DFT results

Compound & Space group & Functional & Calculated band gap [eV] & experimental value \\
\hline
TcTlH2Cl8 & C2/m & HSE06 hybrid DFT & 0.67 & - \\
PdIr2Mg3Y2La & Amm2 & r2SCAN meta-GGA & 0.00 & - \\
Ba3GaS4Cl & Pnma & HSE06 hybrid DFT & 4.20 & - \\
AuAgNa4As2 & C2/m & HSE06 hybrid DFT & 1.03 & - \\
Pb4GdSb3O13 & R3m & r2SCAN meta-GGA & 1.84 & - \\
AlAgSbS4 & Imma & HSE06 hybrid DFT & 0.00 & - \\
BaLa2Mn2O7 & I4/mmm & HSE06 hybrid DFT & 0.00 & - \\
Ti2Si & Pnma & r2SCAN meta-GGA & 0.00 & - \\
CaMgO2 & Pmmn & GW (G0W0 from r2SCAN) & 7.00 & - \\
SrB2Br8 & C2/c & r2SCAN+rVV10 & 4.69 & - \\
Zn2TeSe & P-4m2 & GW (G0W0 from r2SCAN) & 2.29 & ZnSe0.5Te0.5 (alloy, F-43m): band gap 2.12 eV \\
Bi3In12Zn & P4/mmm & r2SCAN meta-GGA & 0.00 & - \\
Li2CaNb2O7 & Imm2 & HSE06 hybrid DFT & 3.77 & - \\
GaInPbF6 & P312 & HSE06 hybrid DFT & 4.23 & - \\
PtNiMg2 & I4/mmm & r2SCAN meta-GGA & 0.00 & - \\
SnHgBaS4 & Pnn2 & HSE06 hybrid DFT & 2.98 & SnHgBaS4 (β, orthorhombic): band gap 2.77 eV \\
ScCs3Cl6 & C2/c & HSE06 hybrid DFT & 5.63 & - \\
VInTlBr6 & P-31c & HSE06 hybrid DFT & 2.55 & - \\
BiBaSe3 & P2_12_12_1 & HSE06 hybrid DFT & 1.20 & band gap 0.9 eV (orthorhombic BiBaSe3 type, powder, 300 K, diffuse reflectance) \\
C5H8N2O & P-1 & HSE06 hybrid DFT & 6.50 & - \\
CuAu3Zn6 & P21/m & r2SCAN meta-GGA & 0.00 & - \\
VFe4AlSi2 & R-3m & HSE06 hybrid DFT & 1.42 & - \\
lanthanum monoxide & I-43m & HSE06 hybrid DFT & 0.00 & LaO (NaCl type, Fm-3m): band gap 0 eV (metallic, no gap) \\
CdRb3F6 & P2_1/c & HSE06 hybrid DFT & 0.42 & - \\